Simulation summary

Compound  Space group  System  experimental value  Theory  Remark  Result
TiF₂Cl₂  #13  4.5 GPa  -  HSE12  -  theoretical smallest direct gap 4.350 eV
AuPtCuMn  #47  -  -  PBEsol  -  E_form -0.2 eV/atom
ScRhPd2  P4/mmm  -  -  MS-B86bl  -  cell volume per atom 15 Å³/atom
HfTiWSi6  P2  -  -  PBEsol  -  E_form -0.6 eV/atom
RbMg₄P₂Bi  #166  -  -  PET-MAD-S 1.6 (machine-learned potential)  -  bulk modulus K 36 GPa
ZnBeSi₂Sb₄  #82  -  -  PET-MAD-S 1.6 (machine-learned potential)  -  cell volume per atom 26 Å³/atom
ordered Zr₂Ni₂Al₀.₅Ga₀.₅Sb  #82  -  -  PBEsol  -  shear modulus (VRH average) 79.78 GPa; aggregate Young's modulus Y (VRH) 200.5 GPa; frequency of the highest optical mode at Γ in the computed cell 323.0 cm⁻¹; mixing enthalpy with respect to I4̄2d Zr₂Ni₂GaSb and I4̄2d Zr₂Ni₂AlSb 0.287 meV per atom; Poisson's ratio (Hill) 0.257; polycrystalline longitudinal sound velocity 5.763 km s⁻¹
Mg3ZnO4  P4/mmm  -3% uniaxial strain along [100]  -  TM  -  cell volume per atom 9 Å³/atom
T′-CuLa₂O₄  -  -0.75% equibiaxial strain in (100)  unstrained CuLa2O4 (Cmce): volume = 13.63 Å³/atom (diffraction)  r2SCAN+SOC  -  cell volume per atom 14 Å³/atom
GeBi₂Te₄  #166  under uniaxial strain of +1.5% in the [11̄00] direction, other dimensions fixed  -  GFN1-xTB (tight binding)  -  strain energy 1.610 meV per atom; uniaxial tensile stress (negative in compression) 1.198 GPa
TaGaO₄  #65  uniaxial strain ε = +1% along [100]  -  QSGW  -  theoretical smallest direct gap 4.652 eV
CuFr₅O₂Te  #123  -1% equibiaxial strain in (110)  -  HSE06  without LO-TO splitting  highest phonon wavenumber at q = 0 (without LO–TO splitting) 604 cm⁻¹
AuPd₃  #25  -  -  optB88-vdW  -  theoretical bandgap 0.0 eV
GeGa₂O₄  #40  +1% equibiaxial strain in (010)  -  r2SCAN  -  longest Ga–X distance (X = first-shell neighbor) 1.900 Å; out-of-plane strain ε⊥ for the (010) orientation -0.806 %
Ga₂MgGeN₄  #121  -  -  HSE06  -  unit-cell edge length a 4.572 Å; c-axis lattice parameter 8.809 Å; density 5.274 g/cm³; average nearest-neighbor distance 1.910 Å; shortest bond length from Mg to its first coordination sphere 2.060 Å; longest Mg–X distance (X = first-shell neighbor) 2.060 Å
HfSeH₂  #160  -  -  vdW-DF-cx  -  shear modulus (VRH average) 77.85 GPa; aggregate Young's modulus Y (VRH) 191.5 GPa; C11 252.4 GPa; C12 71.68 GPa; C13 40.59 GPa
ordered Mg₀.₂Zn₀.₄Cd₀.₄Te  #1  -  -  PBEsol  doubtful  static k value 11
AgAlTi₂  #123  -  -  r2SCAN  doubtful: a missing or small moment may come from starting with too little spin, or none; without LO-TO splitting  highest phonon wavenumber at q = 0 (without LO–TO splitting) 319 cm⁻¹
Hf2Pt2Se7Te  P3m1  at 4 GPa  -  r2SCAN+rVV10  -  unit-cell edge length a 3.737 Å; c-axis lattice parameter 21.83 Å; density 8.979 g/cm³; average nearest-neighbor distance 2.592 Å; shortest bond length from Se to its first coordination sphere 2.500 Å; longest Se–X distance (X = first-shell neighbor) 2.660 Å
Tl₂HSBr  #11  -  -  PBEsol  -  conduction-band effective mass 0.28 mₑ
CuHfSiP  #129  -  -  LDA  -  N(E) within ~0.2 eV of EF 0.160 states/eV per atom
AuLaOS  #67  -  -  PBE0  -  theoretical smallest direct gap 2.401 eV
TaW3  Immm  -2% biaxial strain in the (001) plane  -  HISS  -  theoretical bandgap 0.0 eV
InFrTe₂  #194  -  -  PBEsol  -  directionally averaged hole effective mass (harmonic mean) 0.458 mₑ; shear modulus (VRH average) 12.12 GPa; aggregate Young's modulus Y (VRH) 31.89 GPa; C11 41.98 GPa; C12 23.05 GPa